Calculated properties

## K2WCl4Br2 [I4/m], neutral W-on-Br antisite, 36-atom cell
r2SCAN results
mean outward relaxation of the nearest neighbours around the defect: -1.522 angstrom
maximum atomic displacement in the host lattice: 1.522 angstrom

## La2Ni3MnGe4 [P-4m2], As_Ge (site 1 of 3), 1 in every 16 substituted
PBEsol results
substitutional energy: -0.31 eV

## Ru2Rh2NiAl5 [P4mm]
r2SCAN results
near-Fermi-level density of states (DOS, window half-width ≈ 0.2 eV): 0.315 states/eV per atom

## EuC2 (europium dicarbide) [I4/mmm], O_i[0], 24-atom supercell
r2SCAN results
near-Fermi-level density of states (DOS, window half-width ≈ 0.4 eV): 1.754 states/eV per atom
spin polarization near the Fermi level: 94.03 %
net spin magnetic moment per cell: 54.96 μB
largest local spin magnetic moment μ_spin: 6.657 μB

## AlOCl [Pca21]
HSE06+D3 results
volume: 19.1 Å3/atom
lab value: AlOCl (Pmmn): volume = 16.71 Å³/atom (diffraction)

## SrCa2Te3 [Immm], (001) surface, 20.4 Å film
HSE12+SOC results
E_vac − E_VBM: 4.91 eV

## GaAl2AsSb2 [Cm]
PBEsol results
bulk modulus B: 59 GPa

## YZrN2 [P4/mmm], In_Y, 1 in every 8 substituted
PBEsol results
near-Fermi-level density of states (DOS, window half-width ≈ 0.4 eV): 0.222 states/eV per atom

## Rb2MgCl2Br2 [I4/mmm], V_Mg[0], supercell size: 35 atoms, reference: pure elements
PBEsol+D3 results
remark: doubtful: it includes the strain energy of another functional's geometry
formation energy E_f: 7.10 eV

## YPd2Sn2(100) surface [P4/nmm], 4.4-Å-thick slab
r2SCAN results
work function: 4.11 eV

## MgSc2Au2 [P4/mbm], (100) surface, 15.3 Å film
HSE06 results
remark: doubtful: the cells may differ in a second way, such as a distortion that only some of them made, so their differences needn't come from the stated change
near-Fermi-level density of states (DOS, window half-width ≈ 0.2 eV): 0.528 states/eV per atom

## Cu2Ge(100) surface [P4/nmm], 9.2-Å-thick slab
r2SCAN results
average nearest-neighbour interatomic distance: 2.442 angstrom
geometric slab thickness excluding atomic radii: 7.454 angstrom
smallest interatomic separation: 2.392 angstrom

## CoNi4Cu5 [C2/m], (110) surface, 10.1 Å film
r2SCAN results
near-Fermi-level density of states (DOS, window half-width ≈ 0.2 eV): 0.746 states/eV per atom
spin polarization near the Fermi level: -57.68 %
largest local spin magnetic moment μ_spin: 2.095 μB

## TaPtCu4 [F-43m], Ni_Cu, 1 in every 16 substituted
SOGGA results
near-Fermi-level density of states (DOS, window half-width ≈ 0.4 eV): 0.465 states/eV per atom

## Sc3PdO(110) surface [Cmcm], 9.5-Å-thick slab
r2SCAN results
work function: 3.30 eV

## TiMoAl4 [Imma], (110) surface, 8.2 Å film
r2SCAN results
average nearest-neighbour interatomic distance: 2.653 angstrom
geometric slab thickness excluding atomic radii: 7.137 angstrom
smallest interatomic separation: 2.505 angstrom